We ran PBE+D3 on aluminum-site mercury (HgAl) in AlB<sub>2</sub>P<sub>3</sub> (Cmc2<sub>1</sub>, No. 36) (substituted fraction x = 1/12) and found that its computed max. energy gap near E<sub>F</sub> is 1.039 eV and its computed highest occupied to lowest unoccupied eigenvalue gap is 0.000 eV.
We ran WC on a (100)-oriented GeO<sub>4</sub>Si surface (Cmmm, No. 65) (12.3 Å thick film) and found that its ionization potential is 8.01 eV.
We ran DFT (r2SCAN) on a neutral tellurium-on-zinc antisite (TeZn) (site 2 of 5) in CdSe<sub>5</sub>TeZn<sub>5</sub> (Cm, No. 8) (36 atoms per supercell, pure elements as reference) and found that its formation enthalpy is 3.57 eV.
When neutral hydrogen at an interstitial site (H<sub>i</sub>) in CO<sub>6</sub>Si<sub>2</sub> (C2, No. 5) (36-atom supercell) is calculated with DFT-LDA, the total spin moment per cell is 1 μ_B and the maximum atom-resolved spin moment is 0.249 μ_B.
When Sn3SiGe2O12 (P2) is calculated with DFT (r2SCAN), the m<sub>e</sub>* is 0.43 m0.
We ran DFT (PBE) on TiW (P2<sub>1</sub>/m, No. 11) and found that its DOS near E<sub>F</sub> (about ±0.2 eV) is 1.173 states/eV per atom and its average v<sub>F</sub> is 3.372 10⁵ m/s.
We ran DFT (PBEsol) on face-centered cubic Pd and found that its average volume per atom is 14.6 A^3/atom. In experiments on it, the volume is 14.75 Å³/atom (diffraction).
We ran DFT (r2SCAN) on a neutral lithium-on-phosphorus antisite (LiP) in LiNiO<sub>7</sub>P<sub>2</sub> (C2, No. 5) (33 atoms per supercell, pure elements as reference) and found that its formation enthalpy is 8.36 eV.
We ran rev-vdW-DF2 on chlorine-site oxygen (OCl) in Cl<sub>6</sub>Cs<sub>2</sub>InLi (Fm-3m, No. 225) (8.33% O doping) and found that its total spin moment per cell is 1 μ_B and its maximum atom-resolved spin moment is 0.674 μ_B.
We ran DFT (r2SCAN) on a (100)-oriented HfSeSi surface (P4/nmm, No. 129) (9.0 Å thick film) and found that its surface energy is 1.71 J/m².
We ran DFT (PBEsol) on HfN<sub>4</sub>Ti<sub>2</sub>Zr (I-4m2, No. 119) and found that its lattice parameter a is 4.395 angstrom and its unit-cell parameter c is 8.741 angstrom.
We ran HSE06+D3(BJ) on HgCd2S2Se (P3m1) and found that its computed max. energy gap near E<sub>F</sub> is 0.853 eV and its computed highest occupied to lowest unoccupied eigenvalue gap is 0.853 eV.
When HfO<sub>8</sub>TiZr<sub>2</sub> (C222, No. 21) is calculated with DFT (r2SCAN) (remark: doubtful: it includes the strain energy of another functional's geometry), the ΔH<sub>f</sub> is -3.67 eV atom⁻¹.
We ran DFT (r2SCAN) on tantalum-site titanium (TiTa) (next to 4 Nb and 4 Ta) in NbTa<sub>3</sub> (Fm-3m, No. 225) (substituted fraction x = 1/24) and found that its substitution energy E<sub>sub</sub> is 0.21 eV.
We ran DFT (PBEsol) on S substituting for I in a sheet of MgBrI (1 in 12) and found that its substitution energy E<sub>sub</sub> is 1.74 eV.
When a (100)-oriented HfO<sub>4</sub>Zr surface (Cmmm, No. 65) (13.7 Å thick film) is calculated with DFT (r2SCAN), the mean nearest-neighbour distance is 2.015 angstrom, the height difference between the highest and lowest nuclei in the film is 13.13 angstrom and the minimum distance between any two atoms is 1.933 angstrom.